formula, space group, measured, functional, volume per atom [Å³/atom]
FeNi4, No. 71, -, LDA, 10.2
B2TaNbO8, No. 119, -, r²SCAN, 9.0
SnSe2, No. 43, SnSe2 (P-3m1): volume 25.64 Å³/atom (diffraction), PET-MAD-S 1.6 (machine-learned potential), 31.6
PdNi4, No. 166, -, MEAM (force field), 11.9